Calculations on Rb2V3O8 (P4bm) with r²SCAN+U yield a ΔEf of -2.46 eV per atom.

With r²SCAN+rVV10, we obtain for orthorhombic Ca5Sb3 a ΔEf of -1.20 eV per atom.

With r²SCAN+rVV10, we obtain for ThP2O7 (R-3) a ΔEf of -2.96 eV per atom.

Calculations on Co3TeSe2 (Pmmn) with r2SCAN meta-GGA yield a ΔEf of -0.15 eV per atom.

With DFT (PBE), we obtain for Rb2SnAs2 (Ibam) a ΔEf of -0.42 eV per atom.

Calculations on MnNi2 (I4/mmm) with r²SCAN+rVV10 yield a ΔEf of -0.13 eV per atom.

With r2SCAN meta-GGA, we obtain for LiMoO2 (C2/c) a ΔEf of -1.99 eV per atom.

Calculations on CaPt2O4 (I4_1/a) with r2SCAN meta-GGA yield a ΔEf of -1.42 eV per atom.

With r²SCAN+rVV10, we obtain for RbMoI4 (P2_1/m) a ΔEf of -0.75 eV per atom.

With DFT (PBE), we obtain for CeSmRh4In2 (R-3m) a ΔEf of -0.63 eV per atom.

Calculations on Li2Co3Mn5Se10 (C222) with r2SCAN meta-GGA yield a ΔEf of -0.75 eV per atom.

Calculations on Ca2VSbO6 (P2_1) (spin polarisation off) with r2SCAN meta-GGA yield a ΔEf of -2.72 eV per atom.

With r2SCAN meta-GGA, we obtain for Ni(CN)2 (C2/m) a ΔEf of 0.29 eV per atom. As measured, Ni(CN)2 (phase not stated) has a formation enthalpy of 30.5 kcal/mol (298 K, precipitated).

Calculations on α-GaN with r2SCAN meta-GGA yield a ΔEf of -0.65 eV per atom. In experiments on it, the formation enthalpy is -100 kJ/mol, or -0.54 eV/atom.

Calculations on Lu2GaNbO6 (P2_1/c) with r2SCAN meta-GGA yield a ΔEf of -2.93 eV per atom.

With r2SCAN meta-GGA, we obtain for PdS (P4_2/mmc) a ΔEf of -0.46 eV per atom. Experiment gives PdS (P42/m) a formation enthalpy of -75 kJ/mol.

With HSE06+D3, we obtain for ordered GeSe0.5S0.5 (P2_1/m) a ΔEf of -0.28 eV per atom.

With r2SCAN meta-GGA, we obtain for HfSn(BO3)2 (R-3) a ΔEf of -2.65 eV per atom.

With r2SCAN meta-GGA, we obtain for Ba2AcNbO6 (Imm2) a ΔEf of -3.21 eV per atom.

Calculations on RhZnGa2 (P42/mnm) with r2SCAN meta-GGA yield a ΔEf of -0.43 eV per atom.

With r2SCAN meta-GGA, we obtain for Nd3TmO6 (P3m1) a ΔEf of -3.68 eV per atom.

With r2SCAN meta-GGA, we obtain for K2Ti2Bi2O (I4/mmm) a ΔEf of -1.08 eV per atom.

With r²SCAN+rVV10, we obtain for CaMg2Mn6P6 (R-3) a ΔEf of -0.74 eV per atom.

Calculations on Zn3Fe3O8 (C2/m) with r²SCAN+U yield a ΔEf of -1.61 eV per atom.

With r²SCAN+rVV10, we obtain for HgAu2Se2 (C2/m) a ΔEf of -0.10 eV per atom.

With r²SCAN+rVV10, we obtain for SnCl2 (Pmn2_1) a ΔEf of -1.19 eV per atom. Experimentally, SnCl2 (phase not stated) has a formation enthalpy of -325.1 kJ/mol (298 K, marked uncertain).

Calculations on C6H2O2Cl2 (P21/c) with r²SCAN+D4 yield a ΔEf of -0.22 eV per atom.

Calculations on Cs2LiYP2 (P-4m2) with r2SCAN meta-GGA yield a ΔEf of -0.95 eV per atom.

With r²SCAN+D4, we obtain for ZrCl3 (Pnma) a ΔEf of -1.96 eV per atom. Experimentally, ZrCl3 (phase not stated) has a formation enthalpy of -171 kcal/mol, or -1.85 eV/atom (298 K).

With r2SCAN meta-GGA, we obtain for Y3Au3Bi4 (I-43d) a ΔEf of -0.75 eV per atom.

Calculations on Li3F5 (P4_2/m) with DFT (PBE) yield a ΔEf of -2.17 eV per atom.

With r2SCAN meta-GGA, we obtain for KLuMo2O8 (P-3m1) a ΔEf of -2.60 eV per atom.